{"compound": "Zr2FeCo3", "space_group": "R-3m", "method": "GGA-PBE", "unit-cell parameter a [Å]": 4.967, "cell length c [Å]": 11.73, "density ρ [g/cm³]": 8.252, "avg. NN distance r_NN [Å]": 2.555}
{"compound": "ordered WS₁.₅Se₀.₅", "space_group": "P-6m2", "method": "PBE+D3(BJ)", "unit-cell parameter a [Å]": 3.183, "cell length c [Å]": 24.60, "density ρ [g/cm³]": 8.350, "avg. NN distance r_NN [Å]": 2.440}
{"compound": "RuB2", "space_group": "Pmmn", "method": "GGA-PBEsol", "unit-cell parameter a [Å]": 2.850, "lattice constant b [Å]": 4.625, "cell length c [Å]": 4.024, "density ρ [g/cm³]": 7.683, "avg. NN distance r_NN [Å]": 1.928, "d_min(B–first shell) [Å]": 1.814, "measured": "a = 2.867 Å (Quoted from Roof and Kempter, on the paper's own axes), density 7.567 g/cm³ (X-ray)"}
{"compound": "CaRu2HfO6", "space_group": "R32", "method": "GGA-PBE", "unit-cell parameter a [Å]": 5.662, "cell length c [Å]": 12.15, "density ρ [g/cm³]": 7.633, "avg. NN distance r_NN [Å]": 2.040}
{"compound": "GeHf₂O₆", "space_group": "C222", "method": "GGA-PBE", "unit-cell parameter a [Å]": 6.039, "lattice constant b [Å]": 10.12, "cell length c [Å]": 6.531, "density ρ [g/cm³]": 4.372, "avg. NN distance r_NN [Å]": 1.840, "d_min(Ge–first shell) [Å]": 1.756}
{"compound": "Pb2MoO5", "space_group": "C2/m", "method": "r2SCAN meta-GGA", "unit-cell parameter a [Å]": 14.25, "lattice constant b [Å]": 5.821, "cell length c [Å]": 7.359, "density ρ [g/cm³]": 7.008, "avg. NN distance r_NN [Å]": 1.975, "angle between the a and c axes of the conventional cell [°]": 113.5, "measured": "a = 14.222, b = 5.785, c = 7.326 Å (single crystal, single-crystal X-ray diffraction, on the paper's own axes), density 7.1 g/cm³ (single crystal)"}
{"compound": "Pb₆SSe₃Te₂", "space_group": "Pm", "system": "uniaxial [001] strain of -1.5%", "method": "GGA-PBEsol", "unit-cell parameter a [Å]": 7.617, "lattice constant b [Å]": 4.393, "cell length c [Å]": 10.55, "density ρ [g/cm³]": 8.316, "avg. NN distance r_NN [Å]": 3.045, "d_min(Se–first shell) [Å]": 3.038}
{"compound": "LaYSc₂O₆", "space_group": "I-42m", "system": "under biaxial strain of +0.5% in the (110) plane", "method": "GGA-PBEsol", "unit-cell parameter a [Å]": 5.591, "cell length c [Å]": 8.051, "density ρ [g/cm³]": 5.460, "avg. NN distance r_NN [Å]": 2.120, "d_min(O–first shell) [Å]": 2.012, "longest O–X distance (X = first-shell neighbor) [Å]": 2.087}